First-principles data

[WC] Al3NAs2 (I-4m2), at 4 GPa: average volume per atom = 17.1 A^3/atom
[PET-OMAD-S (machine-learned potential)] Sn₆Cu₃NiCo₂ (R3̄, no. 148), at 16 GPa: average volume per atom = 15.4 A^3/atom
[LDA] gallium arsenate (Cmmm, no. 65): average volume per atom = 9.4 A^3/atom; vs lab value: GaAsO4 (P3121): volume 13.61 Å³/atom (173 K, diffraction)
[r²SCAN] InAl₃NP₂As (Pm, no. 6): average volume per atom = 19.1 A^3/atom
[r²SCAN] GaAgPtPd (I4/mmm, no. 139), (001) plane strained biaxially by +1%: average volume per atom = 15.4 A^3/atom
[PBEsol] Al₅ScN₆ (P3m1, no. 156): average volume per atom = 11.0 A^3/atom
[r²SCAN+SOC] ordered W₀.₅Mo₀.₅Ge₂ (C2/m, no. 12): average volume per atom = 15.1 A^3/atom
[PBEsol] Ta₆O (C2/m, no. 12), at 10 GPa: average volume per atom = 15.4 A^3/atom
[HSE06] Ti2VMo2 (R-3m): average volume per atom = 15.3 A^3/atom
[PET-OMat-S (machine-learned potential)] Al₅AgNbTi (P4/mmm, no. 123): average volume per atom = 16.5 A^3/atom
[r²SCAN] ordered GaAs₀.₂Sb₀.₈ (Cm, no. 8): average volume per atom = 27.5 A^3/atom
[PET-OMat-S (machine-learned potential)] CuAuNi₂ (C2/m, no. 12): average volume per atom = 12.8 A^3/atom
[PBEsol] A15 SnMo₃, (110) plane strained biaxially by -1.6%: average volume per atom = 15.9 A^3/atom
[Tersoff (force field)] 4H-silicon carbide (P6₃mc, no. 186), at 5 GPa: average volume per atom = 10.1 A^3/atom; vs lab value: SiC (R3m) at ambient pressure: volume 10.35 Å³/atom (diffraction)
[HSE06] Ta4AlSi (I422): average volume per atom = 16.5 A^3/atom
[r²SCAN+D3(BJ)] Cd4SSe3 (R3m), -1% biaxial strain in the (0001) plane: average volume per atom = 27.2 A^3/atom